Calculated properties

Q: What does LDA give for ZnBeS$_{2}$ (space group P$\bar{4}$m2, #115)?
A: The formation energy is -1.02 eV per atom.

Task: estimate the PBEsol result for VTaC$_{2}$ (space group P$\bar{6}$m2, #187).
Answer: DOS within ~0.2 eV of E$_{F}$ 0.559 states/eV per atom, average Fermi velocity 4.536 10⁵ m/s, Drude plasma energy ħω_p averaged over directions 5.465 eV, Drude plasma frequency for light polarized in the basal plane 4.684 eV, c-axis Drude plasma frequency 6.761 eV and mean ρ$_{0}$ × λ over crystal directions 8.489 10⁻¹⁶ Ω m²

Q: What does r2SCAN give for MoTa$_{2}$N$_{3}$ (space group P$\bar{6}$m2, #187)?
A: The elastic stiffness constant C$_{33}$ is 751.3 GPa, the elastic stiffness constant C$_{44}$ is 170.2 GPa, the ν$_{H}$ is 0.259, the polycrystalline longitudinal elastic wave velocity v$_{l}$ is 6.950 km s⁻¹, the aggregate shear-wave velocity V$_{S}$ is 3.962 km s⁻¹ and the θ$_{D}$^el is 597.5 K.

Q: What does PBE give for Lu (space group P63/mmc) (remark: without LO-TO splitting)?
A: The highest optical phonon frequency at Γ is 122 cm-1.

In the lab, AlAs (F-43m) at ambient pressure shows a volume of 22.67 Å³/atom (diffraction).
Q: What does PBE give for cubic AlAs (pressure: 2 GPa)?
A: The average volume per atom is 22.8 Å³ per atom.

Task: estimate the PBEsol result for CuRh3 (space group Pm-3m).
Answer: average volume per atom 13.1 Å³ per atom

Experiment gives BaS (Fm-3m) at ambient pressure a volume of 32.58 Å³/atom (diffraction).
Task: estimate the PBE result for rock salt BaS (pressure: 2 GPa).
Answer: average volume per atom 31.8 Å³ per atom

As measured, Nb (Im-3m) has a band gap of 0 eV (a metal, no gap).
Task: estimate the LDA (VWN) result for Nb (space group Im-3m).
Answer: computed energy band gap 0.00 eV

Q: What does PET-MAD-S 1.6 (machine-learned potential) give for GaCu2 (space group I4/mmm)?
A: The lowest zone-center optical phonon frequency (negative if imaginary) is 167.3 cm-1.

Task: estimate the PBEsol result for VTaGe (space group P3m1, #156).
Answer: density ρ 10.51 g/cm3, avg. NN distance r$_{NN}$ 2.574 Å, unit-cell parameter a 3.107 Å, length of lattice vector c 5.754 Å and ⟨d⟩ from the Ge site to its 6 NNs 2.625 Å

As measured, In3Sc (Pm-3m) has a volume of 22.18 Å³/atom (diffraction).
Task: estimate the r2SCAN result for L12 In$_{3}$Sc.
Answer: average volume per atom 22.7 Å³ per atom

Q: What does PBEsol give for B2 W$_{0.5}$Mo$_{0.5}$?
A: The average volume per atom is 15.5 Å³ per atom.